First-principles data

Compound, Symmetry, Case, Functional, Remark, Result, lab value
tetragonal silicon disulfide, -, -, SevenNet-l3i5 (machine-learned potential), -, volume per atom 23.3 Å3/atom, volume = 21.34 Å³/atom (diffraction)
B3 aluminum phosphide, -, "Se(P) center, site fraction 1/27", PBEsol, doubtful: it includes the strain energy of another functional's geometry, substitution energy 0.35 eV, -
C5 Mo2 Ta2 W1, P3m1, "Fe(W) center, site fraction 1/4", rSCAN, doubtful: it includes the strain energy of another functional's geometry, substitution energy 2.12 eV, -
Cd1 S2 Se2 Zn3, P3m1, -, PET-OMat-S+D3(BJ) (machine-learned potential), -, formation enthalpy -0.69 eV per atom, -
ordered As2S1.5Se1.5, -, "V(Se)⁰ center (site 3 of 3) in a sheet, 30-atom supercell", r2SCAN+rVV10, -, calculated largest gap near E_F 1.164 eV; calculated E_LUMO − E_HOMO 1.164 eV, -
CoGe2 (cobalt digermanide), P-3m1, -, PBE, -, formation enthalpy 0.04 eV per atom, -
As2 Ba1 Cu1 Zn1, I-4m2, "Ni(Zn) center, 11.1% Ni doping", PBE, -, lattice parameter along the a axis 4.167 Å; c lattice constant 12.68 Å; average distance from the impurity site to the 4 nearest atoms 2.359 Å; ΔV_atom/V_atom -0.638 %, -
ordered Mo0.25W0.75Te2, -, nanosheet, PET-OMat-S (machine-learned potential), -, formation enthalpy -0.14 eV per atom, -
ordered Si0.25Ge0.75, P-4m2, -, PBE, -, bulk elastic modulus 67 GPa, -
As2 Cd1 Sr1 Zn1, P3m1, "(11-20)-oriented surface, 6.5 Å thick", HSE06@PBE, -, calculated lowest direct band-gap energy E_dir 1.000 eV, -
Sb2Te3 (antimony telluride), R-3m, "Sb(Te)⁰ center (3-fold site), 35-atom host supercell, Te-rich regime", PBE+D3(BJ), -, formation energy 0.86 eV, -
Fe2TeSe, R-3m, "(11-20) surface, 3.6 Å film", RPBE, doubtful: it includes the strain energy of another functional's geometry, specific surface energy -0.06 J/m², -
ordered K0.4Na0.6Cl, I4/mmm, "(100)-oriented surface, 6.3 Å thick", PBEsol, -, calculated band gap 4.09 eV, -
N2 Ti1 W1, P-3m1, "(10-10)-oriented surface, 4.9 Å thick", PBE, -, work function φ 4.27 eV, -
Mo2 O9 W1, P-3m1, -, r2SCAN, -, formation enthalpy -2.06 eV per atom, -
TaSnS3Se, Pm, "sheet, 1 layer", r2SCAN+D3(BJ), doubtful, work function φ 5.37 eV, -
As2 In3 N1, P3m1, "Ge(As) center (site 1 of 2), 12.5% Ge doping", LDA, -, lattice parameter along the a axis 3.967 Å; c lattice constant 10.08 Å; average distance from the impurity site to the 4 nearest atoms 2.548 Å; ΔV_atom/V_atom -0.387 %, -
Ge2 Se2 Sn1 Te1, P3m1, "(11-20)-oriented surface, 4.1 Å thick", PBE, -, specific surface energy 0.16 J/m², -
CdCl2, R-3m, "sheet, 3 layers", HSE06@PBE, -, calculated band gap 4.94 eV, "bulk CdCl2 (R-3m): band gap = 6.4 eV (single crystal, near-normal-incidence reflectance)"
ordered Sr0.5Ca0.5Br2, R-3m, "(11-20)-oriented surface, 10.4 Å thick", HSE06@PBE, -, calculated lowest direct band-gap energy E_dir 4.811 eV, -
layered hexagonal aluminum nitride, P6_3/mmc, "Al(i)⁰ center, 48-atom host supercell, N-rich regime", BLYP+D3, doubtful: it includes the strain energy of another functional's geometry, formation energy 15.99 eV, -
Bi1 Sb3 Se1 Te5, Cm, "Sb(Te)⁰ center (site 3 of 5), 30-atom cell, μ_i = μ_i(pure element)", PET-MAD-S 1.6+D3(BJ) (machine-learned potential), -, formation energy 0.79 eV, -
Ag3 Au2 Pt1, C2, -, PET-OMat-S (machine-learned potential), -, bulk elastic modulus 126 GPa, -
C3 Si2 Ta1, P3m1, "(11-20)-oriented surface, 6.3 Å thick", PBEsol, -, specific surface energy 2.25 J/m², -
Ba3 Hf2 O9 Sn1, P-3m1, -, PBE, -, lattice parameter along the a axis 5.920 Å; c lattice constant 7.251 Å, -
willemite-II silicon nitride, I-43d, "C(N) center, site fraction 1/16", PBE, -, total spin magnetic moment of the cell 0.999 μ_B; largest local magnetic moment (spin contribution) 0.346 μ_B, -
ilmenite-type calcium stannate, -, "(0001)-oriented surface, 5.1 Å thick", PBEsol, -, ⟨d_NN⟩ 2.099 Å; slab thickness between the outermost nuclei 3.656 Å; smallest interatomic separation 2.085 Å, -
In2GaAlO6, P-6m2, -, HSE06, -, calculated largest gap near E_F 3.549 eV; calculated E_LUMO − E_HOMO 3.549 eV, -
HfTiN, Cmmm, -, PBEsol, -, volume per atom 13.5 Å3/atom, -
NbWSe2Te2, P3m1, "As substituting for Se (next to 3 Nb), 12.5% As", LDA, "doubtful: the average over energy may be far from the value at the Fermi level itself, and can even change the other way", density of states within about 0.4 eV of the Fermi energy 0.470 states/eV per atom, -
L12 FeNi3, Pm-3m, "(111)-oriented surface, 4.0 Å thick", PBE, -, density of states within about 0.2 eV of the Fermi energy 1.107 states/eV per atom; largest local magnetic moment (spin contribution) 2.852 μ_B, -
FeB, I41/amd, -, r2SCAN, -, density of states within about 0.2 eV of the Fermi energy 0.562 states/eV per atom; DOS spin polarization near E_F -46.82 %; largest local magnetic moment (spin contribution) 1.658 μ_B, "FeB (Pnma): ordered moment = 1.1 μB (for Fe, 4 K, magnetisation)"